First-principles data

Task: estimate the DFT-PBEsol result for cubic Bi2Zn3 (Pn-3m).
Answer: ρ_calc 7.577 g/cm³, mean nearest-neighbor separation 2.796 angstrom, a-axis lattice constant 6.457 angstrom and average distance from the Zn site to its 4 nearest neighbors 2.796 angstrom

Task: estimate the DFT-PBE result for LaBiTi2O6 (R32).
Answer: ρ_calc 7.206 g/cm³, mean nearest-neighbor separation 2.104 angstrom, a-axis lattice constant 5.711 angstrom, c 13.21 angstrom and average distance from the Ti site to its 6 nearest neighbors 2.023 angstrom

Q: What does DFT-PBE give for CsC8 (Fddd)?
A: The ρ_calc is 2.915 g/cm³, the mean nearest-neighbor separation is 1.650 angstrom, the a-axis lattice constant is 4.973 angstrom, the cell length b is 8.614 angstrom, the c is 24.36 angstrom and the average distance from the Cs site to its 12 nearest neighbors is 3.373 angstrom.

Task: estimate the DFT-PBEsol result for cubic WCuO3 (Pm-3m).
Answer: ρ_calc 8.512 g/cm³, mean nearest-neighbor separation 2.091 angstrom, a-axis lattice constant 3.863 angstrom and average distance from the Cu site to its 12 nearest neighbors 2.731 angstrom

Q: What does DFT-PBEsol give for Sn5Ge3 (P-43m)?
A: The ρ_calc is 5.611 g/cm³, the mean nearest-neighbor separation is 2.679 angstrom, the a-axis lattice constant is 6.216 angstrom and the average distance from the Sn site to its 4 nearest neighbors is 2.709 angstrom.

Q: What does DFT-PBE give for trigonal GeHf3C3Sn (P3m1)?
A: The ρ_calc is 8.712 g/cm³, the mean nearest-neighbor separation is 2.217 angstrom, the a-axis lattice constant is 3.514 angstrom, the c is 13.60 angstrom and the avg. 1NN shell distance (Hf site) is 2.148 angstrom.

Task: estimate the DFT-PBE result for HgPdO2 (Pmna).
Answer: ρ_calc 9.179 g/cm³, mean nearest-neighbor separation 2.099 angstrom, a-axis lattice constant 5.475 angstrom, cell length b 4.840 angstrom, c 4.629 angstrom and average distance from the Hg site to its 4 nearest neighbors 2.326 angstrom

Q: What does PBE+D3(BJ) give for CdGeO2I2 (Pmm2)?
A: The ρ_calc is 5.934 g/cm³, the mean nearest-neighbor separation is 2.299 angstrom, the a-axis lattice constant is 3.649 angstrom, the cell length b is 3.772 angstrom, the c is 9.570 angstrom and the average distance from the I site to its 2 nearest neighbors is 2.816 angstrom.

Task: estimate the DFT (LDA) result for orthorhombic TiSi2O6 (C222) (P2 chemical order, 33% hetero-pairs).
Answer: ρ_calc 2.413 g/cm³, mean nearest-neighbor separation 1.652 angstrom, a-axis lattice constant 5.218 angstrom, cell length b 9.017 angstrom and c 11.70 angstrom

Q: What does DFT (r2SCAN) give for tetragonal ZrAl2SrO6 (I-42m)?
A: The ρ_calc is 5.384 g/cm³, the mean nearest-neighbor separation is 1.979 angstrom, the a-axis lattice constant is 5.202 angstrom, the c is 7.494 angstrom and the average distance from the Sr site to its 12 nearest neighbors is 2.650 angstrom.

Task: estimate the PBE+D3(BJ) result for TiSTe (P63mc).
Answer: ρ_calc 5.146 g/cm³, mean nearest-neighbor separation 2.536 angstrom, a-axis lattice constant 3.488 angstrom, c 12.71 angstrom and average distance from the Ti site to its 6 nearest neighbors 2.604 angstrom

Q: What does DFT-PBE give for orthorhombic WTi (Cmmm)?
A: The ρ_calc is 11.89 g/cm³, the mean nearest-neighbor separation is 2.747 angstrom, the a-axis lattice constant is 3.172 angstrom, the cell length b is 4.548 angstrom, the c is 4.485 angstrom and the minimum distance from W to any other atom is 2.747 angstrom.

Q: What does DFT-PBEsol give for orthorhombic CdS (Cmc2_1)?
A: The ρ_calc is 4.823 g/cm³, the mean nearest-neighbor separation is 2.526 angstrom, the a-axis lattice constant is 4.133 angstrom, the cell length b is 7.159 angstrom, the c is 6.725 angstrom and the average distance from the Cd site to its 4 nearest neighbors is 2.528 angstrom.
In the lab, CdS (P63mc) shows a density of 4.84 g/cm³ (300 K).

Q: What does DFT (r2SCAN) give for spinel CdCr2O4 (Fd-3m) (spins alternating (001) planes)?
A: The ρ_calc is 5.798 g/cm³ and the mean nearest-neighbor separation is 2.029 angstrom.
When CdCr2O4 (Fd-3m) is measured, the density is 5790 kg/m³, or 5.79 g/cm³.

Q: What does DFT (LDA) give for beta-SiC (+2.4% [001] uniaxial strain)?
A: The ρ_calc is 3.247 g/cm³, the mean nearest-neighbor separation is 1.882 angstrom, the minimum distance from Si to its nearest neighbors is 1.882 angstrom, the longest Si bond length in the first coordination shell is 1.882 angstrom and the average Poisson strain is -0.588 %.
Measurements on unstrained SiC (β, F-43m) find a density of 3.2 g/cm³ (powder).

Q: What does DFT-PBEsol give for AlW7 (P2/m)?
A: The ρ_calc is 17.52 g/cm³, the mean nearest-neighbor separation is 2.705 angstrom, the a-axis lattice constant is 2.727 angstrom, the cell length b is 8.879 angstrom, the c is 5.231 angstrom and the conventional unit-cell parameter β is 100.5 °.

Task: estimate the DFT-PBEsol result for tetragonal TiBaO3.
Answer: ρ_calc 6.045 g/cm³, mean nearest-neighbor separation 2.089 angstrom, a-axis lattice constant 3.967 angstrom, c 4.070 angstrom and minimum distance from Ti to any other atom 1.839 angstrom
In experiments on it, the density is 5.9 g/cm³ (single crystal, given as specific gravity) and a = 3.996, c = 4.029 Å (powder XRD).

Task: estimate the DFT (r2SCAN) result for β-GaN (+1% (110) biaxial strain).
Answer: ρ_calc 6.023 g/cm³, mean nearest-neighbor separation 1.953 angstrom, minimum distance from N to its nearest neighbors 1.953 angstrom, longest N bond length in the first coordination shell 1.962 angstrom and out-of-plane strain normal to (110) -0.526 %
In the lab, unstrained GaN (zincblende, F-43m) shows a density of 6.095 g/cm³.

Task: estimate the DFT-PBEsol result for rhombohedral RhTi (R-3m).
Answer: ρ_calc 8.403 g/cm³, mean nearest-neighbor separation 2.624 angstrom, a-axis lattice constant 2.927 angstrom, c 12.05 angstrom and minimum distance from Rh to any other atom 2.624 angstrom
In the lab, RhTi (phase not stated) shows a density of 8.31 g/cm³.

Task: estimate the DFT-PBE result for cubic SnHfSr2O6 (Fm-3m) (remark: doubtful).
Answer: ρ_calc 6.717 g/cm³, a-axis lattice constant 8.253 angstrom and average distance from the Hf site to its 6 nearest neighbors 2.071 angstrom

Task: estimate the rVV10 result for cubic NiO (Fm-3m) (remark: not the ground state).
Answer: ρ_calc 6.487 g/cm³, mean nearest-neighbor separation 2.122 angstrom, a-axis lattice constant 4.245 angstrom and average distance from the Ni site to its 4 nearest neighbors 2.122 angstrom
In experiments on it, the density is 6.8 g/cm³ (NaCl type, pycnometry) and a = 4.181 Å (rock salt).

Q: What does DFT-PBE give for LiCrRu2 (Fm-3m)?
A: The ρ_calc is 8.772 g/cm³, the mean nearest-neighbor separation is 2.523 angstrom, the a-axis lattice constant is 5.825 angstrom and the average distance from the Cr site to its 8 nearest neighbors is 2.523 angstrom.

Task: estimate the PBE+D3(BJ) result for monoclinic ordered Sn0.75Ge0.25Te2 (P2/m).
Answer: ρ_calc 6.800 g/cm³, mean nearest-neighbor separation 2.983 angstrom, a-axis lattice constant 9.138 angstrom, cell length b 4.268 angstrom, c 9.438 angstrom and conventional unit-cell parameter β 105.9 °

Q: What does DFT-PBE give for tetragonal RbO3 (I4/mcm)?
A: The ρ_calc is 2.772 g/cm³, the mean nearest-neighbor separation is 1.792 angstrom, the a-axis lattice constant is 9.145 angstrom, the c is 7.648 angstrom and the average distance from the Rb site to its 8 nearest neighbors is 3.052 angstrom.